HSE06+D3 predicts that BiF$_{3}$ (R-3, no. 148) has a volume of 15.5 Å3/atom. In experiments on BiF3 (Fm-3m), the volume is 12.10 Å³/atom (295 K, diffraction).

HSE06+D3 predicts that BiLaOSe$_{2}$ (R-3m, no. 166) has a volume of 23.7 Å3/atom.

DFT-PBE predicts that B$_{5}$BeY$_{3}$ (P-62m, no. 189) has a volume of 12.8 Å3/atom.

r2SCAN+U predicts that F$_{5}$Fe$_{2}$ORb (Imma, no. 74) has a volume of 15.6 Å3/atom.